{"formula": "BiCrO₃", "sg": "R3c", "xc": "r2SCAN", "cell volume per atom [A^3/atom]": 11.9, "measured": "BiCrO3 (C2/c): volume 11.77 Å³/atom (80 K, diffraction)"}
{"formula": "PdScTe₃", "sg": "C2/m", "xc": "r2SCAN+rVV10", "cell volume per atom [A^3/atom]": 26.1}
{"formula": "Li₅Fe₄CoAs₅", "sg": "P4/n", "xc": "r2SCAN", "cell volume per atom [A^3/atom]": 15.5}
{"formula": "ScTi₂C₂N", "sg": "I4/mmm", "xc": "r2SCAN", "cell volume per atom [A^3/atom]": 10.6}
{"formula": "ScIrSbTe₅", "sg": "C2/m", "xc": "r2SCAN+rVV10", "cell volume per atom [A^3/atom]": 28.5}
{"formula": "Si2O3I2", "sg": "C2", "xc": "r2SCAN+rVV10", "cell volume per atom [A^3/atom]": 26.2}
{"formula": "Ce2H4Se", "sg": "R-3m", "xc": "r2SCAN", "cell volume per atom [A^3/atom]": 14.7}
{"formula": "KNiO₂", "sg": "C2/m", "xc": "r2SCAN+U", "cell volume per atom [A^3/atom]": 11.8}
{"formula": "NiGa₂Sb₃", "sg": "P4/mmm", "xc": "r2SCAN+rVV10", "cell volume per atom [A^3/atom]": 21.6}
{"formula": "TiIr2O6", "sg": "C2/m", "xc": "r2SCAN", "cell volume per atom [A^3/atom]": 10.5}
{"formula": "LaHfFe2", "sg": "P2/m", "xc": "r2SCAN", "cell volume per atom [A^3/atom]": 19.9}
{"formula": "Fe₄CoPt₂Ga", "sg": "P4/mmm", "xc": "r2SCAN", "cell volume per atom [A^3/atom]": 13.0}
{"formula": "Ti₂FeCoSi", "sg": "R3m", "xc": "r2SCAN", "cell volume per atom [A^3/atom]": 12.6}
{"formula": "ordered Sn₀.₈₇₅Ge₀.₁₂₅O₂", "sg": "Immm", "xc": "r2SCAN", "cell volume per atom [A^3/atom]": 11.7}
{"formula": "Zn3Fe14O24", "sg": "Imm2", "xc": "r2SCAN+U", "cell volume per atom [A^3/atom]": 11.0}
{"formula": "BaLaGaReO6", "sg": "P-43m", "xc": "HSE06", "cell volume per atom [A^3/atom]": 12.5}
{"formula": "NbBe₁₂", "sg": "Fm-3c", "xc": "r2SCAN", "cell volume per atom [A^3/atom]": 8.9}
{"formula": "TiGeMoO₆", "sg": "Cmmm", "xc": "r2SCAN+U", "cell volume per atom [A^3/atom]": 10.4}
{"formula": "CuTiSbS₄", "sg": "C2/m", "xc": "r2SCAN+rVV10", "cell volume per atom [A^3/atom]": 24.0}
{"formula": "Co₃Cu₅", "sg": "R-3m", "xc": "r2SCAN", "cell volume per atom [A^3/atom]": 11.3}
{"formula": "Fe6Ir2GaGe3", "sg": "I-4m2", "xc": "r2SCAN", "cell volume per atom [A^3/atom]": 12.8}
{"formula": "SrScCoRuAg", "sg": "Pm", "xc": "r2SCAN", "cell volume per atom [A^3/atom]": 21.4}
{"formula": "BaY2Te4", "sg": "Cm", "xc": "r2SCAN+rVV10", "cell volume per atom [A^3/atom]": 38.9, "measured": "BaY2Te4 (Pnma): volume 34.95 Å³/atom (diffraction)"}
{"formula": "FeGa₂AlN₄", "sg": "P2₁", "xc": "r2SCAN", "cell volume per atom [A^3/atom]": 11.2}
{"formula": "V₂Se₃", "sg": "C2/m", "xc": "r2SCAN+rVV10", "cell volume per atom [A^3/atom]": 19.8}
{"formula": "Zr₃N₄", "sg": "R-3m", "xc": "r2SCAN", "cell volume per atom [A^3/atom]": 12.3, "measured": "Zr3N4 (I-43d): volume 10.94 Å³/atom (diffraction)"}
{"formula": "La₂SiN₂S₂", "sg": "P-1", "xc": "r2SCAN+rVV10", "cell volume per atom [A^3/atom]": 21.2}
{"formula": "Ba₄CuO₄", "sg": "P4/nmm", "xc": "r2SCAN", "cell volume per atom [A^3/atom]": 20.7}
{"formula": "HfMoO₄", "sg": "C2/m", "xc": "r2SCAN+U", "cell volume per atom [A^3/atom]": 12.1}
{"formula": "CuNbO3", "sg": "R3c", "xc": "r2SCAN+U", "cell volume per atom [A^3/atom]": 11.2, "measured": "CuNbO3 (C2/m): volume 13.54 Å³/atom (diffraction)"}
{"formula": "BaTaAg", "sg": "Pmma", "xc": "r2SCAN", "cell volume per atom [A^3/atom]": 30.0}
{"formula": "Be₆ZnC₂N₂", "sg": "R-3m", "xc": "r2SCAN", "cell volume per atom [A^3/atom]": 7.2}